Calculated properties

Formula & Space group & Case & Theory & Remark & Result & experimental value \\
\hline
InAl2N3 & Cmc21 & - & r2SCAN+rVV10 & - & atomic volume 11.8 Å³/atom & - \\
rhombohedral Ni4Ga3Ge & R3 & - & G0W0 from r2SCAN & - & τ_e at 2 eV (G₀W₀) 9.7 fs; G0W0 electron inelastic scattering length at 2 eV 5.9 nm; G0W0 electron inelastic scattering length at 5 eV 2.6 nm; G0W0 quasiparticle lifetime of holes 2 eV below the Fermi level 9.0 fs; hot-hole inelastic mean free path λ_h at 2 eV from one-shot GW 0.7 nm & - \\
trigonal KGeIO6 & P312 & - & HSE06 & - & atomic volume 14.8 Å³/atom & - \\
orthorhombic Ga4AlSb5 & Imm2 & - & HSE06 & - & calculated direct band gap 1.11 eV; calculated band gap including spin-orbit coupling 0.87 eV & Al0.2Ga0.8Sb (alloy, F-43m): band gap 0.94 eV (300 K, cast ingot, p-type 8.6e17 to 2.8e18 cm-3, optical) \\
Y5GaTe4 & I4/m & (100) surface & r2SCAN+rVV10 & - & surface formation energy 0.85 J/m² & - \\
chalcopyrite CuGaTe2 & I-42d & - & HSE06 & - & calculated direct band gap 1.39 eV; calculated band gap including spin-orbit coupling 1.14 eV & band gap 1.24 eV (chalcopyrite), band gap 1.24 eV (at about 300 K) \\
D019 Co3Pt & P6_3/mmc & - & r²SCAN & - & calculated density 12.87 g/cm^3; signed distance to the hull of all other phases (positive above) -49 meV per atom; energy of cohesion 5.08 eV per atom; DOS at the Fermi level 0.49 per eV per atom & - \\
Sb8Te9 & R-3m & - & r²SCAN & - & rigidity modulus 15 GPa; Young's modulus E 38 GPa & - \\
orthorhombic Rb3AuPb4 & Pmmn & - & r²SCAN & - & magnetic moment 0.00 μ_B/atom & - \\
monoclinic Ta2NiAs & P2_1/m & - & r2SCAN+rVV10 & - & incompressibility 231 GPa & - \\
tetragonal ThTiO4(001) surface & I4_1/a & - & r²SCAN & - & ionization potential (IP) 7.05 eV & - \\
orthorhombic Ti2ZnGe3 & Amm2 & - & PBEsol & - & magnetic moment 0.00 μ_B/atom & - \\
rhombohedral La6MoO12(21-31) surface & R-3 & - & r2SCAN+rVV10 & - & ionization potential (IP) 5.49 eV & - \\
rhombohedral yttria (Y2O3) & R-3c & - & r²SCAN & - & atomic volume 14.6 Å³/atom & Y2O3 (Ia-3): volume 14.81 Å³/atom (diffraction) \\
orthorhombic scandium chromite (ScCrO3) & Pnma & - & r²SCAN & - & rigidity modulus 107 GPa; Young's modulus E 276 GPa & - \\
B2 IrAl & Pm-3m & - & r²SCAN & - & calculated density 13.60 g/cm^3; signed distance to the hull of all other phases (positive above) -131 meV per atom; energy of cohesion 6.39 eV per atom; DOS at the Fermi level 0.18 per eV per atom & density 13.709 g/cm³ (X-ray) \\
orthorhombic CaAg10Al2(110) surface & Immm & - & r²SCAN & - & surface formation energy 1.02 J/m² & - \\
monoclinic PdV2O6 & C2/c & - & r2SCAN+U & - & calculated density 4.03 g/cm^3; signed distance to the hull of all other phases (positive above) 24 meV per atom & - \\
BaBi2O(BO3)2 & P63/m & - & r2SCAN+rVV10 & - & incompressibility 69 GPa & - \\
ZnIn2Se4 & I-4 & temperature: 300 & Boltzmann equation in PET-MAD, on a structure that the potential relaxed and DFT didn't & - & mean LTC at 300 K (phonon Boltzmann equation, machine-learned force field) 5.32 W/m-K; largest principal value of the lattice thermal conductivity tensor at 300 K (machine learning interatomic potential, phonon BTE) 5.94 W/m-K; lattice thermal conductivity along the least conductive direction at 300 K (BTE, machine-learned potential) 5.01 W/m-K; ratio of maximum to minimum directional lattice thermal conductivity at 300 K from the Boltzmann transport equation with a machine learning interatomic potential 1.19; directionally averaged lattice thermal conductivity κ_L of the isotopically pure crystal at 300 K from the phonon BTE with an ML potential 5.41 W/m-K; mean relative phonon linewidth at 300 K (BTE, machine-learning potential) 0.83 % & - \\
orthorhombic scandium monogermanide (ScGe) & Cmcm & - & r²SCAN & - & ρ_el-ph (T = 300 K, lowest-resistivity direction) 10.93 uOhm cm & - \\
stannite-type Cu2CdSiTe4 & - & - & HSE06 & - & HSE06 birefringence at 248 nm 0.264; index of refraction at λ = 248 nm (HSE06) 2.60 & - \\
Nd2(CN2)NCl & Cmmm & - & r2SCAN+rVV10 & 4f moments left out & magnetic moment 0.00 μ_B/atom & - \\
InAl2P3 & Cc & - & r²SCAN & - & magnetic moment 0.00 μ_B/atom & - \\
defect chalcopyrite zinc gallium selenide & - & - & HSE06 & - & phonon thermal conductivity in the direction of highest conductivity at 300 K from HSE06 Boltzmann transport calculations 10.99 W/m-K & - \\
orthorhombic TiRuO4 & Cmmm & - & r²SCAN & - & E_form -2.20 eV per atom & - \\
wurtzite-stannite Ag2ZnGeS4 & - & - & DD-RSH-CAM with spin-orbit coupling & - & calculated DD-RSH-CAM minimum direct gap minus fundamental gap 0.00 eV & - \\
tetragonal Ba4SnSb & I4_1/amd & - & r²SCAN & - & atomic volume 48.2 Å³/atom & - \\
BaZnF4 & Cmc21 & - & HSE06 & - & calculated direct band gap 7.14 eV & - \\
tetragonal NdCuOTe & P4/nmm & - & r2SCAN+rVV10 & 4f levels left out & calculated energy band gap 1.70 eV & band gap 2.26 eV (293 K, optical absorption edge) \\
tetragonal CdZnSe2 & P-4m2 & temperature: 300, grain: 20, mass of: Se, mass: 32.1 & Boltzmann equation in r2SCAN, with Se's mass set to 32.1 & - & mean LTC at 300 K and 20 nm grain size from BTE calculations with the r2SCAN meta-GGA after changing one element's atomic mass 2.43 W/m-K & - \\
tetragonal Fe5Zn4 & I4/mmm & - & r²SCAN & - & average interband ε_2 from 800 to 2500 nm 36.4; volume-normalized absorption cross-section of a small spherical particle in water, averaged over λ = 700–1350 nm 4.7 μm² per μm³; volume-normalized absorption cross-section of a small spherical particle in water, averaged over λ = 400–700 nm 19.6 μm² per μm³ & - \\